Computed values

- beta-CoAl, (110) surface, 10.1-Å-thick slab: PET-MAD-S 1.6 (machine-learned potential) surface energy 2.4 J/m2
- orthorhombic Sn₃GeO₈ (Immm, No. 71): DFT-LDA energy of mixing from SnO2 and GeO2 in the P42/mnm structure 33.10 meV/atom
- trigonal TaMoSe₂Te₂ (P3m1, No. 156), Br(Te) center (next to 3 Ta), substitution level 1/8: DFT-LDA (remark: doubtful: it includes the strain energy of another functional's geometry) substitution energy -1.7 eV
- CuSi2P3 (P3m1), (11-20) surface, 5.6 Å film: DFT (PBE) mean distance to the nearest neighbour 2.239 Å, distance between the film's outermost nuclei 4.466 Å, shortest distance between two atoms 2.146 Å
- BiSbSe2Te (R3m), sheet, 3 layers: WC calculated smallest direct gap 0.436 eV; vs measured: bulk BiSbSe2Te (tetradymite solid solution, R-3m): band gap = 0.3 eV (77 K, scanning tunneling spectroscopy)
- rhombohedral Si₄CGe₃ (R3m, No. 160), Al(Si) center (site 1 of 4), x_Al = 6.25%: optB86b-vdW density of states within about 0.4 eV of the Fermi level 0.131 states/eV per atom
- A15 Nb₃Pb (Pm-3n, No. 223): DFT (PBE) (remark: doubtful) density of states within about 0.4 eV of the Fermi level 1.069 states/eV per atom
- tetragonal RuPdZnPb (P4mm, No. 99), Zn(Pb)[0] center, 32-atom simulation cell: DFT (PBEsol) density of states within about 0.4 eV of the Fermi level 0.501 states/eV per atom
- rutile HfO₂ (P4₂/mnm, No. 136): DFT (PBE) lattice constant a 4.859 Å, lattice constant c 3.224 Å, density 9.181 g/cm³, mean distance to the nearest neighbour 2.095 Å, mean distance from Hf to its 6 nearest neighbours 2.096 Å; vs measured: HfO2 (phase not stated): density = 10.2 g/cm³
- trigonal MgCdZnO₃ (P3m1, No. 156): DFT (PBE) volume 11 Å³/atom
- monoclinic CdZn₂SSe₂ (Cm, No. 8), (010) surface, 6.1-Å-thick slab: DFT-LDA ionization energy 6.0 eV
- orthorhombic RuIrNiCu (Pmm2, No. 25), (110) surface, 6.5-Å-thick slab: DFT-LDA work function 5.4 eV
- tetragonal MgPd₅P (P4/mmm, No. 123): DFT (PBE) (remark: doubtful) density of states within about 0.4 eV of the Fermi level 0.332 states/eV per atom
- orthorhombic Fe₃Co₄Ni (Amm2, No. 38): DFT (PBE) net moment 1.8 μB/atom
- rhombohedral GeSb₂Se₄ (R-3m, No. 166): PET-OMAD-S (machine-learned potential) (remark: doubtful: it relaxed to a cell whose proportions differ from the given one's by over 8%) shear modulus (Hill average) 13.88 GPa, Young's modulus (Hill average) 38.20 GPa, elastic constant C11 73.41 GPa, elastic constant C12 37.36 GPa, elastic constant C13 46.06 GPa, elastic constant C33 57.13 GPa
- rhombohedral InTe (R3m, No. 160), 2D sheet, 1L: DFT (PBE) ionization energy 5.5 eV
- Mo4Se3Te5 (Cm): rVV10 calculated widest gap near the Fermi level 0.627 eV, calculated gap between filled and empty levels 0.627 eV
- trigonal Sn₄Ge₈SeS₃Te₈ (P3m1, No. 156): PET-MAD-S 1.6 (machine-learned potential) elastic Debye temperature 205.9 K
- fluorite-type ScH2 (Fm-3m): DFT (PBE) density of states within about 0.4 eV of the Fermi level 0.243 states/eV per atom
- ZrWO4 (Pc): optB88-vdW (remark: doubtful: it includes the strain energy of another functional's geometry) energy of mixing from ZrO2 and WO2 in the P21/c structure 55.32 meV/atom
- PdAu3, (111) film, about 9 Å thick, with Cu for the outermost Au: DFT (PBEsol) (remark: doubtful) density of states within about 0.2 eV of the Fermi level 0.361 states/eV per atom
- beta′-MoO₃ (P2₁/c, No. 14), Hᵢ[0] center, supercell size: 32 atoms, chemical potential limit: Mo-rich: DFT (PBEsol) defect formation energy -0.9 eV
- monoclinic SiGe₅N₈ (Pm, No. 6): DFT (PBE) lattice constant a 8.039 Å, lattice constant b 3.081 Å, lattice constant c 8.054 Å
- NaSb (P21/c), (001) surface, 11.0 Å film: DFT (PBEsol) surface energy 0.2 J/m2
- rhombohedral BiSb (R3m, No. 160), (11-20) surface, 11.1-Å-thick slab: DFT (PBEsol) surface energy 0.5 J/m2
- cubic NaIn (Fd-3m, No. 227), (001) surface, 9.3-Å-thick slab: DFT-LDA (remark: doubtful: it includes the strain energy of another functional's geometry) surface energy 0.6 J/m2
- ThSiS (I4/mmm), P substituting for S, 1 in 10: SevenNet-l3i5 (machine-learned potential) substitution energy 1.4 eV
- BaHCl (P4/nmm), (100) surface, 4.4 Å film: rSCAN calculated band gap 4.4 eV
- orthorhombic Ru₂Cl₃Br₃ (Amm2, No. 38), Fe(Ru) center, substitution level 1/8: rVV10 net spin moment of the cell 2.766 μB, largest spin moment on one atom 3.503 μB
- tetragonal Pb₃STe₂ (I4/mmm, No. 139), v(Pb)[0] center (next to 1 S and 5 Te), 30-atom cell, chemical potentials of the pure elements: DFT (r2SCAN) (remark: doubtful: it includes the strain energy of another functional's geometry) defect formation energy 1.7 eV
- In5GaAs6 (Pm): PBEsol+D3(BJ) (remark: doubtful: it includes the strain energy of another functional's geometry) energy of formation -0.1 eV/atom
- monoclinic Sn₃SSe₅ (Cm, No. 8), 2D sheet, layer count 4: DFT-LDA hole mass (harmonic mean over directions) 0.368 m_e